- ordered Zr₀.₅Ti₀.₅Si (space group Pmn2₁), ε = -4.5% along [010], all other strain components zero: r2SCAN meta-GGA (remark: doubtful: the average over energy may be far from the value at the Fermi level itself, and can even change the other way) DOS within ~0.2 eV of EF 0.259 states/eV per atom
- AgFeAsCl (space group R3m), keeping the AgNiAsCl lattice: DFT (PBEsol) DOS within ~0.2 eV of EF 0.680 states/eV per atom, mean Fermi velocity ⟨vF⟩ 1.706 10⁵ m/s, spin polarization near the Fermi level -84.22 %, largest single-site spin moment (m_max) 1.225 μB
- zirconium nitride (ZrN) (space group P6₃/mmc): DFT (PBE) DOS within ~0.2 eV of EF 0.368 states/eV per atom
- AlW₃Mo₄ intermetallic (space group P2), strained +3.6% in shear between [010] and [100]: r²SCAN+rVV10 DOS within ~0.2 eV of EF 0.514 states/eV per atom
- Al₄C₂Ge (space group R3m): DFT (PBE) DOS within ~0.2 eV of EF 0.254 states/eV per atom
- RhNiCu intermetallic (space group P3m1), keeping the CoNiCu lattice: DFT (PBE) DOS within ~0.2 eV of EF 1.124 states/eV per atom, mean Fermi velocity ⟨vF⟩ 3.057 10⁵ m/s, spin polarization near the Fermi level -21.34 %, largest single-site spin moment (m_max) 0.593 μB
- gadolinium ruthenium nickel silicide (GdRuNiSi₂) (space group I4̄m2), +1.5% uniaxial strain parallel to [001]: DFT (PBE) DOS within ~0.2 eV of EF 0.500 states/eV per atom, spin polarization near the Fermi level 0.50 %, largest single-site spin moment (m_max) 6.802 μB, E_strained − E_unstrained 1.854 meV atom⁻¹, uniaxial stress (tension positive) 2.526 GPa
- Ni2In5 (space group I4/mmm), at 8 GPa: vdW-DF-cx (remark: doubtful) DOS within ~0.2 eV of EF 0.409 states/eV per atom
- NiRu intermetallic (space group P4/mmm), keeping the NiFe lattice: r2SCAN meta-GGA DOS within ~0.2 eV of EF 1.074 states/eV per atom, mean Fermi velocity ⟨vF⟩ 4.584 10⁵ m/s, largest single-site spin moment (m_max) 0.000 μB
- AuNiBi₂ intermetallic (space group P3̄m1): r2SCAN meta-GGA DOS within ~0.2 eV of EF 0.453 states/eV per atom, mean Fermi velocity ⟨vF⟩ 6.397 10⁵ m/s
- calcite-type VBO3 (space group R-3c), no spin: optB86b-vdW DOS within ~0.2 eV of EF 1.440 states/eV per atom
- Pb (space group Fm-3m), at 3 GPa: r2SCAN meta-GGA DOS within ~0.2 eV of EF 0.458 states/eV per atom, mean Fermi velocity ⟨vF⟩ 15.40 10⁵ m/s, polarization-averaged intraband plasma energy 10.02 eV, ρ0λ averaged over transport directions 7.710 10⁻¹⁶ Ω m² [experimental value: Pb (Fm-3m) at ambient pressure: plasma energy 7.36 eV (from a Drude fit to permittivity)]
- ruthenium niobium oxide (RuNbO₄) (space group Cmmm), -2.4% equibiaxial strain in (001): r2SCAN meta-GGA DOS within ~0.2 eV of EF 0.463 states/eV per atom, spin polarization near the Fermi level -72.92 %, largest single-site spin moment (m_max) 0.828 μB
- WCo₃ intermetallic (space group Pm3̄m): r²SCAN+rVV10 DOS within ~0.2 eV of EF 0.334 states/eV per atom, mean Fermi velocity ⟨vF⟩ 3.355 10⁵ m/s, spin polarization near the Fermi level -32.68 %, VRH shear modulus G 167.2 GPa, modulus of elasticity (Hill average) 423.6 GPa, stiffness matrix element C11 452.6 GPa
- TaWCSi (space group C2/m), +2.4% biaxial strain in the (001) plane: DFT (PBEsol) DOS within ~0.2 eV of EF 0.426 states/eV per atom, E_strained − E_unstrained 22.31 meV atom⁻¹, mean in-plane normal stress in the tension-positive convention 11.18 GPa
- Fe₂Mn intermetallic (space group I4/mmm): WC (remark: doubtful) DOS within ~0.2 eV of EF 1.135 states/eV per atom, mean Fermi velocity ⟨vF⟩ 3.260 10⁵ m/s, spin polarization near the Fermi level -10.04 %, largest single-site spin moment (m_max) 1.464 μB
- ytterbium silicide (YbSi) (space group Cmcm), -0.8% uniaxial strain parallel to [100]: r²SCAN+D3(BJ) DOS within ~0.2 eV of EF 0.326 states/eV per atom, mean Fermi velocity ⟨vF⟩ 3.916 10⁵ m/s, E_strained − E_unstrained 0.408 meV atom⁻¹, uniaxial stress (tension positive) -0.721 GPa
- CsCl-type TiRu: DFT-LDA DOS within ~0.2 eV of EF 0.278 states/eV per atom, mean Fermi velocity ⟨vF⟩ 6.370 10⁵ m/s
- ZrNb₂CN₂ (space group P3m1): r2SCAN meta-GGA DOS within ~0.2 eV of EF 0.428 states/eV per atom
- vanadium rhenium sulfide (VReS₄) (space group P6̄m2), under an applied pressure of 6 GPa: r²SCAN+rVV10 DOS within ~0.2 eV of EF 0.846 states/eV per atom
- Pd₃Fe intermetallic (space group Pm3̄m), keeping the Ni₃Fe lattice: DFT (PBE) DOS within ~0.2 eV of EF 0.910 states/eV per atom, mean Fermi velocity ⟨vF⟩ 3.067 10⁵ m/s, spin polarization near the Fermi level -51.15 %, VRH shear modulus G 172.8 GPa, modulus of elasticity (Hill average) 472.5 GPa, stiffness matrix element C11 710.9 GPa
- LaAuCdCu intermetallic (space group F4̄3m), under an applied pressure of 4 GPa: vdW-DF-cx DOS within ~0.2 eV of EF 0.848 states/eV per atom, mean Fermi velocity ⟨vF⟩ 4.659 10⁵ m/s
- thallium iron oxide (TlFeO₃) (space group R3̄c), spin polarization neglected: DFT (PBE) DOS within ~0.2 eV of EF 1.200 states/eV per atom, E − EFM (reference started ferromagnetic) 480.9 meV per Fe atom
- HfNbCN (space group R3m), -1.5% uniaxial strain along [0001]: RPBE DOS within ~0.2 eV of EF 0.345 states/eV per atom, mean Fermi velocity ⟨vF⟩ 6.456 10⁵ m/s, E_strained − E_unstrained 3.240 meV atom⁻¹, uniaxial stress (tension positive) -5.645 GPa
- Ni3AgCu2Bi2 (space group Pmm2), -1.6% uniaxial strain along [010]: DFT-LDA DOS within ~0.2 eV of EF 0.655 states/eV per atom
- cobalt palladium boride (CoPdB) (space group Ima2): DFT (PBEsol) DOS within ~0.2 eV of EF 0.945 states/eV per atom, spin polarization near the Fermi level -43.76 %, largest single-site spin moment (m_max) 0.686 μB
- MnCoPd₃Ni₃ intermetallic (space group P4̄m2), +1% equibiaxial strain in (001), other strain components zero: DFT (PBE) DOS within ~0.2 eV of EF 1.038 states/eV per atom, spin polarization near the Fermi level -72.02 %, largest single-site spin moment (m_max) 3.666 μB
- ScTaAl₂ intermetallic (space group Pmn2₁): LDA (VWN) DOS within ~0.2 eV of EF 0.645 states/eV per atom
- rutile CrO₂, -0.8% equibiaxial strain in (110): DFT (PBEsol) DOS within ~0.2 eV of EF 0.264 states/eV per atom, spin polarization near the Fermi level 99.98 %, largest single-site spin moment (m_max) 1.993 μB, E_strained − E_unstrained 2.710 meV atom⁻¹, mean in-plane normal stress in the tension-positive convention -5.364 GPa
- fcc Pd: DFT (PBE) DOS within ~0.2 eV of EF 2.257 states/eV per atom, mean Fermi velocity ⟨vF⟩ 2.737 10⁵ m/s, VRH shear modulus G 44.30 GPa, modulus of elasticity (Hill average) 122.4 GPa, stiffness matrix element C11 204.5 GPa, stiffness matrix element C12 154.9 GPa [experimental value: shear modulus 44 GPa (ultrasonic pulse-echo overlap), Young's modulus 117 GPa (fcc), C11 224 GPa (single crystal, 298 K), C12 176.04 GPa (fcc, single crystal, 300 K, adiabatic)]
- NiIn₂ intermetallic (space group Fm3̄m): LAK DOS within ~0.2 eV of EF 0.461 states/eV per atom, mean Fermi velocity ⟨vF⟩ 9.550 10⁵ m/s
- Ag₂CoSn intermetallic (space group Fm3̄m): DFT (PBEsol) (remark: doubtful) DOS within ~0.2 eV of EF 1.292 states/eV per atom, mean Fermi velocity ⟨vF⟩ 2.267 10⁵ m/s, spin polarization near the Fermi level -75.67 %